Calculated properties

GW (G0W0 from PBE) gives LiTaO₃ [P4/mbm] a calculated band gap of 3.61 eV. In the lab, LiTaO3 (R3c) shows a band gap of 4.53 eV (powder, diffuse reflectance).